{"formula": "Sn4GeSi3", "sg": "Amm2", "case": "Pb substituting for Ge, 1 in 4", "xc": "DFT-PBEsol", "substitution energy [eV]": 0.8}
{"formula": "Al1 As1 In1 P1", "sg": "No. 24", "xc": "DFT-r2SCAN", "lattice constant a [Å]": 5.789, "lattice constant b [Å]": 5.794, "lattice constant c [Å]": 11.52}
{"formula": "Au4 La3 Sr1", "sg": "No. 123", "case": "neutral Sr-on-La antisite defect (site 2 of 3), 32-site supercell, all Δμ = 0 relative to the elemental phases", "xc": "PET-OMat-S (machine-learned potential)", "defect formation energy [eV]": 0.0}
{"formula": "Mo", "sg": "No. 223", "case": "(001) face, 10.6 Å thick film", "xc": "DFT (LDA)", "calculated band gap [eV]": 0.0, "experiment": "bulk Mo (Im-3m): band gap = 0 eV (a metal, no gap)"}
{"formula": "MnRh5Cu2", "sg": "I4/mmm", "case": "(100) surface, 5.6 Å film", "xc": "DFT-PBEsol", "surface energy [J/m2]": 2.6}
{"formula": "Ge2 Hf1 O8 Ti1", "sg": "No. 44", "xc": "BEEF-vdW", "volume [Å³/atom]": 11}
{"formula": "Co1 Si1 Zr1", "sg": "No. 62", "case": "(100) face, 12.8 Å thick film", "xc": "r²SCAN+rVV10", "density of states within about 0.2 eV of the Fermi level [states/eV per atom]": 0.680}
{"formula": "Ba4Sr4Ca5", "sg": "I4/m", "case": "(100) surface, 7.4 Å film", "xc": "DFT-HSE06", "calculated band gap [eV]": 0.0}
{"formula": "Zr4V3N7", "sg": "R3m", "case": "S substituting for N (site 7 of 7), 14.3% S", "xc": "r²SCAN+rVV10", "spin polarisation near the Fermi level [%]": 49.38, "largest spin moment on one atom [μB]": 1.766}
{"formula": "Al1 Au3 Pd1", "sg": "No. 12", "xc": "DFT-r2SCAN", "density of states within about 0.2 eV of the Fermi level [states/eV per atom]": 0.272}
{"formula": "CaIn6Ga", "sg": "P4/mmm", "case": "neutral Ga vacancy, 32-atom cell, from the pure elements", "xc": "PET-OMat-S (machine-learned potential)", "defect formation energy [eV]": 0.2}
{"formula": "cubic antiperovskite Ca3GeO", "case": "C replacing O, 25% C doping", "xc": "AM05", "remark": "doubtful: the moment doesn't fit the electron count, so bands are partly filled on this k-mesh", "net spin moment of the cell [μB]": 0.888, "largest spin moment on one atom [μB]": 0.219}
{"formula": "L11 PtCu", "sg": "R-3m", "case": "Mg substituting for Cu, 1 in 16", "xc": "DFT-r2SCAN", "density of states within about 0.4 eV of the Fermi level [states/eV per atom]": 0.459}
{"formula": "Cu9 Pd1 Rh2", "sg": "No. 123", "case": "Au replacing Cu (site 3 of 4), substituted fraction x = 1/36", "xc": "DFT-HSE06", "density of states within about 0.4 eV of the Fermi level [states/eV per atom]": 0.425}
{"formula": "RhNi3Ge4", "sg": "Pm", "case": "neutral Ge vacancy (site 1 of 4), 32-atom cell", "xc": "rev-vdW-DF2", "density of states within about 0.4 eV of the Fermi level [states/eV per atom]": 0.414}
{"formula": "Ge1 In4 S3", "sg": "No. 139", "case": "(100) face, 8.4 Å thick film", "xc": "BEEF-vdW", "remark": "doubtful: it includes the strain energy of another functional's geometry", "surface energy [J/m2]": 0.3}
{"formula": "Ag2 Pd1", "sg": "No. 62", "case": "(001) face, 4.5 Å thick film", "xc": "HISS", "work function [eV]": 4.6}
{"formula": "Cr2 Ir1", "sg": "No. 227", "xc": "DFT-r2SCAN", "lattice constant a [Å]": 6.631}
{"formula": "Se", "sg": "No. 221", "case": "(111) face, 16.1 Å thick film", "xc": "DFT-HSE06", "work function [eV]": 5.2, "experiment": "Se (gray, P3121): work function = 5.9 eV (listed as electronic, not thermal, work function)"}
{"formula": "Y4Co4Ga", "sg": "C2/m", "case": "(010) surface, 6.0 Å film", "xc": "DFT-HSE06", "remark": "doubtful", "work function [eV]": 3.4}
{"formula": "Cu2HfS2Se", "sg": "C2/m", "xc": "DFT-HSE06", "shortest distance between two atoms [Å]": 2.285}
{"formula": "La5Cu4P4O4Cl2", "sg": "I4/mmm", "case": "neutral P-on-Cl antisite, 38-atom cell, from the pure elements", "xc": "DFT-PBEsol", "remark": "doubtful: a missing or small moment may come from starting with too little spin, or none", "defect formation energy [eV]": 5.6}
{"formula": "Co2 Si3 V1", "sg": "No. 160", "case": "(11-20) face, 7.5 Å thick film", "xc": "DFT-PBEsol", "work function [eV]": 4.8}
{"formula": "Ba1 I1 Te1", "sg": "No. 71", "case": "(010) face, 9.7 Å thick film", "xc": "HSE12", "electron affinity [eV]": 3.1}